DFT results

crystal & space group & system & method & remark & result & experimental value \\
\hline
Tl2Al2P2SbAs & No. 6 & - & PBE & - & average volume per atom 27.5 Å³/atom & - \\
In3GaO6 & R3 & neutral In interstitial, 40-atom cell, from the pure elements & PBE & - & formation energy 5.01 eV & - \\
IrPtSi2(010) surface & No. 26 & 6.1 Å slab & LDA & - & near-Fermi-level density of states (DOS, window half-width ≈ 0.2 eV) 0.437 states/eV per atom & - \\
GaNbO4 (gallium orthoniobate) & No. 12 & (001) slab, 18.9 Å slab & PBEsol & - & CBM depth below vacuum 3.60 eV & - \\
wurtzite indium monoantimonide & - & - & SevenNet-l3i5 (machine-learned potential) & - & average volume per atom 36.6 Å³/atom & InSb (F-43m): volume 33.85 Å³/atom (diffraction) \\
RbKHgO2 & No. 63 & - & PBEsol & - & m_h* (harmonic average over directions) 2.523 mₑ; mixing energy relative to K2HgO2 and Rb2HgO2 in the I4/mmm structure 6.345 meV/atom & - \\
NbMo2CrN4 & No. 187 & - & PBEsol & - & near-Fermi-level density of states (DOS, window half-width ≈ 0.4 eV) 0.461 states/eV per atom & - \\
CrFeO3 & No. 148 & point defect Ni_Fe, 1/8 substitution & r2SCAN & - & unit cell dimension a 4.990 Å; c 13.61 Å; average bond length at the dopant site (3 nearest neighbors) 1.988 Å; ΔV_atom/V_atom -0.592 % & - \\
Nb2O5 (diniobium pentoxide) & No. 55 & - & PBE & - & m_e* 0.99 mₑ & Nb2O5 (phase not stated): electron mass 3 m_e (density-of-states) \\
ordered TiSi0.875Ge0.125 & No. 10 & neutral point defect V_Ti (next to 8 Si and 4 Ti), 32-atom cell, chemical potentials of the pure elements & PBE & - & formation energy 1.56 eV & - \\
SnZnSe2 & No. 160 & - & PBE+D3(BJ) & - & theoretical band gap 0.49 eV & - \\
ordered Ga0.5Al0.5N & No. 156 & neutral point defect V_Ga, 36-atom cell, chemical potentials of the pure elements & PBE & - & formation energy 7.24 eV & - \\
Ti2HfCN2 & Imm2 & Mn substituting for Ti (site 2 of 2), 1 in 10 & PBEsol & - & substitution energy 3.48 eV & - \\
ordered AlP0.5As0.5(11-20) surface & No. 160 & 9.9 Å slab & revPBE & - & CBM depth below vacuum 4.54 eV & - \\
GeSiCSn(11-20) surface & No. 156 & 5.6 Å slab & PBE+D3(BJ) & doubtful: it includes the strain energy of another functional's geometry & γ_surf 1.20 J m-2 & - \\
CaAg(010) surface & No. 63 & 17.1 Å slab & PW91 & doubtful & near-Fermi-level density of states (DOS, window half-width ≈ 0.2 eV) 0.692 states/eV per atom & - \\
ThGaSi & No. 119 & neutral point defect V_Th (next to 4 Ga and 8 Si), 30-atom cell, chemical potentials of the pure elements & r2SCAN & - & formation energy 3.36 eV & - \\
GaAlNAs & No. 156 & - & PBE+D3(BJ) & - & near-Fermi-level density of states (DOS, window half-width ≈ 0.4 eV) 0.102 states/eV per atom & - \\
wurtzite GaN & P63mc & (10-10) surface, 8.3 Å film & PBE+D4 & - & E_vac − E_VBM 5.64 eV & GaN (P63mc): ionisation energy 7.5 eV (p-type; sum of electron affinity and band gap) \\
Hf4Te3SO20 & Pm & - & SevenNet-l3i5 (machine-learned potential) & - & average volume per atom 17.9 Å³/atom & - \\
epsilon-FeSi-type nickel monosilicide(001) surface & - & 4.5 Å slab & PBE & - & vacuum work function 4.82 eV & NiSi (Pnma): work function 4.82 eV \\
HfZrTiN3 & No. 44 & neutral point defect V_Hf, 30-atom cell, chemical potentials of the pure elements & PET-OMAD-S (machine-learned potential) & - & formation energy 3.16 eV & - \\
hexagonal cadmium(II) telluride(10-10) surface & - & 11.9 Å slab & MS2 & - & E_vac − E_VBM 5.38 eV & CdTe (F-43m): ionisation energy 5.7 eV \\
CaZnBiF & No. 129 & - & r2SCAN & - & E_f -1.77 eV per atom & - \\
PdNiIn3(11-20) surface & No. 156 & 8.9 Å slab & revPBE & doubtful & near-Fermi-level density of states (DOS, window half-width ≈ 0.2 eV) 0.488 states/eV per atom & - \\
InGa3Se3S & P3m1 & - & PBE+D3(BJ) & - & unit cell dimension a 3.787 Å; c 15.91 Å & - \\
Cd3HgZnTe5 & Cm & (010) surface, 6.8 Å film & PBE+D3(BJ) & doubtful: it includes the strain energy of another functional's geometry & γ_surf 0.38 J m-2 & - \\
ZrSnSTe3 & - & two-dimensional (2D) nanosheet & LDA & - & mean nearest-neighbour (NN) spacing 2.701 Å; thickness t measured between outermost atomic centres 3.643 Å; unit cell dimension a 3.827 Å; b 6.934 Å; mean interatomic distance between tellurium and its 3 nearest neighbouring atoms 2.914 Å & - \\
InGaAl4P6 & No. 21 & - & PBE+D3 & doubtful & m_e* 0.36 mₑ & - \\
chalcopyrite silver indium disulfide(110) surface & No. 122 & 8.2 Å slab & MACE-MPA-0+D3(BJ) (machine-learned potential) & - & γ_surf 0.56 J m-2 & - \\
SC16 gallium monoarsenide(110) surface & No. 205 & 12.2 Å slab & WC & doubtful: it includes the strain energy of another functional's geometry & γ_surf 0.74 J m-2 & GaAs (zinc-blende, F-43m): surface energy 0.86 J/m² ((110) face) \\
TlInAl2Br8 & P-1 & - & rev-vdW-DF2 & - & mean interatomic distance between indium and its 6 nearest neighbouring atoms 3.322 Å & - \\